Simulation summary

[DFT (PBEsol)] Cu2AuAl (Fm-3m), pressure: 2.5 GPa: volume per atom = 13.4 Å^3/atom
[PET-OMat-S (machine-learned potential)] TiWNS (P-6m2): heat of formation = -0.77 eV/atom
[DFT (LDA)] 2H-WS2 (P63/mmc), -2.25% uniaxial strain along [11-20]: volume per atom = 16.8 Å^3/atom [experiment: unstrained WS2 (P63/mmc): volume 17.68 Å³/atom (diffraction)]
[DFT (r2SCAN)] rock-salt BaSe (Fm-3m): static dielectric constant κ = 12.3 [experiment: static permittivity 10.7]
[WC] SiO2 (Pna2_1): Debye characteristic temperature from elastic data = 488.5 K [experiment: SiO2 (amorphous): Debye temperature 495 K (from elastic constants, low-temperature limit)]
[DFT (PBEsol)] GeSi2O6 (C2), [010]–[100] shear strain: +1.5%: frequency of the lowest Γ-point optical mode (negative values denote imaginary frequencies) = 118.3 cm^-1
[DFT (PBEsol)] CoAl (R-3m): magnetic moment per atom = 0.71 μB per atom
[PET-MAD-S 1.6 (machine-learned potential)] Au3La (Fm-3m): volume per atom = 22.2 Å^3/atom
[r2SCANh] cubic PbZrO3: calculated E_gap = 3.51 eV
[DFT (PBEsol)] YCoO3 (R-3c) (remark: doubtful: the gap is so narrow that the bands may be inverted): electron effective mass m* = 4.06 m_0
[DFT (r2SCAN)] Sc5InN6 (P2/m): frequency of the lowest Γ-point optical mode (negative values denote imaginary frequencies) = 128.6 cm^-1
[PET-OMAD-S (machine-learned potential)] Mg4SSeTe2 (R3m) (remark: without LO-TO splitting): highest-frequency Γ mode without LO–TO splitting = 348 cm^-1
[hybrid DFT (HSE06)] ZrO2 (Pbcn): calculated E_gap = 6.05 eV [experiment: ZrO2 (phase not stated): band gap 5.8 eV (gate oxide)]
[DFT (r2SCAN)] KPb2PCl2 (P-6m2): calculated E_gap = 0.49 eV
[MACE-MPA-0 (machine-learned potential)] AgCuIn2 (Pmm2), pressure: 16 GPa: volume per atom = 17.0 Å^3/atom
[DFT (LDA)] ordered HgSe0.5Te0.5 (P3m1): heat of formation = -0.17 eV/atom
[hybrid DFT (HSE06)] MgSnN2 (P3m1): calculated E_gap = 0.73 eV [experiment: MgSnN2 (alloy, Fm-3m): band gap 2.3 eV]
[DFT (PBE)] ordered InSe0.5S0.5, 2D sheet (remark: doubtful): VBM depth below vacuum = 6.24 eV
[DFT (PBE)] bcc Ba: second-order elastic constant C44 = 10.44 GPa, Poisson's ratio (Hill) = 0.230, longitudinal wave velocity of the polycrystalline aggregate = 2.139 km s⁻¹, transverse acoustic velocity v_T in polycrystalline form = 1.268 km s⁻¹, Debye characteristic temperature from elastic data = 104.9 K [experiment: C44 9.5 GPa (300 K, inelastic neutron scattering), Poisson's ratio 0.28 (bcc, polycrystal, derived from measured elastic moduli), longitudinal speed of sound 2080 m/s (295 K), transverse speed of sound 1160 m/s (W type (bcc)), Debye temperature 110 K (low temperature)]
[GW (G0W0@PBEsol)] rutile GeO2, biaxial ε_∥ = +0.5%, (001) plane: calculated E_gap = 3.60 eV [experiment: unstrained GeO2 (rutile, P42/mnm): band gap 4.68 eV (10 K, optical absorption)]
[DFT (PBE)] AsAlO3 (R3m), pressure: 1.5 GPa: reciprocal of the direction-averaged inverse hole effective mass = 1.431 m_0
[DFT (r2SCAN)] KSrCO3F (P-6m2) (remark: doubtful): reciprocal of the direction-averaged inverse hole effective mass = 1.990 m_0
[DFT (PBE)] Ag2PbSnS4 (C2/m): calculated E_gap = 0.00 eV
[DFT (PBEsol)] Ta2O4S (C2/m), pressure: 6 GPa: lattice parameter a = 8.350 Å, lattice parameter b = 7.333 Å, length of lattice vector c = 5.722 Å, density = 5.515 g/cc, mean distance to the closest neighbouring atom = 1.936 Å, minimum first-shell distance around O = 1.836 Å
[DFT (PBEsol)] Hf3SiO8 (Cmmm), Pmmm atomic arrangement: energy relative to the Immm ordering = -3.846 meV atom⁻¹
[BLYP] V2Ir3Cu3 (P-4m2), at 15 GPa: DOS near E_F (about ±0.2 eV) = 0.962 states/eV per atom
[GW (G0W0@PBE)] zinc blende AlAs (F-43m): calculated E_gap = 2.14 eV [experiment: band gap 2.15 eV (zinc blende, 300 K, indirect)]
[DFT (PBEsol)] gamma-TiCu, biaxial ε_∥ = -0.75%, (110) plane: strain perpendicular to the (110) plane = 0.556 %
[DFT (PBEsol)] In6NBr3 (Fm-3m), lattice fixed to that of Li6NBr3: mean distance to the closest neighbouring atom = 2.308 Å, d_avg (In site to first-shell neighbours) = 2.059 Å
[DFT (PBE)] W2CuAl5 (P4/mmm), +0.8% uniaxial strain along [100]: volume per atom = 14.9 Å^3/atom
[DFT (PBEsol)] BaMg2P2 (P-3m1), biaxial ε_∥ = +0.75%, (0001) plane: electron effective mass m* = 0.38 m_0
[PET-OMat-S (machine-learned potential)] Co3Pd (P-3m1): second-order elastic constant C44 = 62.93 GPa